PET-OMAD-S (machine-learned potential) predicts that orthorhombic Al2B3N4As in #44 has a G_VRH of 146.1 GPa, a VRH-averaged elastic modulus E of 359.7 GPa, a Poisson's ratio (Voigt–Reuss–Hill average) of 0.231, a Vickers hardness (empirical model) of 22.06 GPa, a polycrystalline P-wave velocity of 10.23 km s⁻¹ and a polycrystalline shear wave velocity of 6.049 km s⁻¹. MACE-MPA-0 (machine-learned potential) predicts that Hf2BSe in R3m has a G_VRH of 98.30 GPa, a VRH-averaged elastic modulus E of 246.6 GPa, a c11 of 311.5 GPa, a c12 of 117.2 GPa, a c13 of 97.13 GPa and a c33 of 266.8 GPa. MACE-MPA-0+D3(BJ) (machine-learned potential) gives trigonal BaZnAsH in #156 a G_VRH of 35.18 GPa, a VRH-averaged elastic modulus E of 86.05 GPa, a c11 of 113.7 GPa, a c12 of 38.57 GPa, a c13 of 27.66 GPa and a c33 of 68.32 GPa. GGA-PBEsol gives In5Ga2N7 in R3m a G_VRH of 59.24 GPa, a VRH-averaged elastic modulus E of 156.4 GPa, a c11 of 236.7 GPa, a c12 of 99.95 GPa, a c13 of 86.56 GPa and a c33 of 285.8 GPa. PET-MAD-S 1.6+D3(BJ) (machine-learned potential) predicts that BeHg7SSe7 in P3m1 has a G_VRH of 12.82 GPa, a VRH-averaged elastic modulus E of 35.50 GPa, a c11 of 61.87 GPa, a c12 of 44.21 GPa, a c13 of 38.94 GPa and a c33 of 101.5 GPa. PET-OMAD-S (machine-learned potential) gives monoclinic Sc2InN3 in #10 a G_VRH of 124.5 GPa, a VRH-averaged elastic modulus E of 307.5 GPa, a Poisson's ratio (Voigt–Reuss–Hill average) of 0.234, a polycrystalline P-wave velocity of 7.819 km s⁻¹, a polycrystalline shear wave velocity of 4.605 km s⁻¹ and a Debye temperature (elastic) of 670.6 K. LDA predicts that monoclinic Ca6Te2Se3 in #12 has a G_VRH of 28.29 GPa, a VRH-averaged elastic modulus E of 69.64 GPa, a Poisson's ratio (Voigt–Reuss–Hill average) of 0.231, a polycrystalline P-wave velocity of 4.566 km s⁻¹ and a polycrystalline shear wave velocity of 2.701 km s⁻¹. GGA-PBEsol gives cubic BaF2 (initialized in the C2/m phase) a G_VRH of 25.96 GPa, a VRH-averaged elastic modulus E of 68.41 GPa, a c11 of 96.57 GPa, a c12 of 45.42 GPa and a c44 of 26.23 GPa. Experimentally, it has a shear modulus of 25.5 GPa (298 K, Hill average of single-crystal elastic constants, ultrasonic), a Young's modulus of 65.3 GPa (single crystal, in the (111) plane, from single-crystal elastic compliances), a C11 of 92 GPa (single crystal, 298 K), a C12 of 41.8 GPa (single crystal, 298 K) and a C44 of 25.3 GPa (293 K). PET-MAD-S 1.6 (machine-learned potential) predicts that rhombohedral In4AlP3As2 in #160 has a G_VRH of 30.26 GPa, a VRH-averaged elastic modulus E of 78.41 GPa, a c11 of 109.5 GPa, a c12 of 44.39 GPa, a c13 of 35.86 GPa and a c33 of 124.5 GPa. r²SCAN predicts that rhombohedral ordered GeS0.6Se0.4 in #166 has a G_VRH of 49.06 GPa, a VRH-averaged elastic modulus E of 117.8 GPa, a c11 of 125.2 GPa, a c12 of 30.08 GPa, a c13 of 41.87 GPa and a c33 of 112.4 GPa. PET-MAD-S 1.6 (machine-learned potential) gives tetragonal AuCu2SiS4 in #121 a G_VRH of 23.37 GPa, a VRH-averaged elastic modulus E of 64.03 GPa, a c11 of 103.1 GPa, a c12 of 81.77 GPa, a c13 of 69.50 GPa and a c33 of 96.21 GPa. MACE-MPA-0 (machine-learned potential) predicts that PbBi2ZrO6 in R3 has a G_VRH of 10.70 GPa, a VRH-averaged elastic modulus E of 30.11 GPa, a c11 of 101.3 GPa, a c12 of 79.63 GPa, a c13 of 27.86 GPa and a c33 of 59.22 GPa. PET-OMat-S (machine-learned potential) gives trigonal SrMgAg2Zn2 in #164 a G_VRH of 19.68 GPa, a VRH-averaged elastic modulus E of 51.48 GPa, a c11 of 90.09 GPa, a c12 of 42.89 GPa, a c13 of 25.57 GPa and a c33 of 54.17 GPa. PET-OMAD-S (machine-learned potential) gives cotunnite SrF2 a G_VRH of 24.87 GPa, a VRH-averaged elastic modulus E of 66.49 GPa, a Poisson's ratio (Voigt–Reuss–Hill average) of 0.337, a polycrystalline P-wave velocity of 4.588 km s⁻¹, a polycrystalline shear wave velocity of 2.275 km s⁻¹ and a Debye temperature (elastic) of 311.9 K. When SrF2 (Fm-3m) is measured, the shear modulus is 35 GPa (298 K, ultrasonic pulse superposition), the Young's modulus is 89 GPa and the transverse speed of sound is 2.852 km/s (260 K, Hill average of single-crystal elastic constants). When SrF2 (cubic, Fm-3m) is measured, the Poisson's ratio is 0.29 (293 K, polycrystal average from single-crystal data). When SrF2 (fluorite, Fm-3m) is measured, the longitudinal speed of sound is 5.248 km/s (295 K, Hill average of single-crystal constants, ultrasonic pulse) and the Debye temperature is 374.7 K (298 K, from elastic constants, Hill average of single-crystal constants, ultrasonic pulse). PET-MAD-S 1.6 (machine-learned potential) predicts that rhombohedral Ca2BiBr in #166 has a G_VRH of 15.89 GPa, a VRH-averaged elastic modulus E of 40.09 GPa, a c11 of 51.53 GPa, a c12 of 22.07 GPa, a c13 of 15.15 GPa and a c33 of 45.98 GPa. PET-OMAD-S (machine-learned potential) predicts that tetragonal Nb2W in #139 has a G_VRH of 52.14 GPa, a VRH-averaged elastic modulus E of 143.0 GPa, a c11 of 272.4 GPa, a c12 of 148.4 GPa, a c13 of 141.0 GPa and a c33 of 263.9 GPa.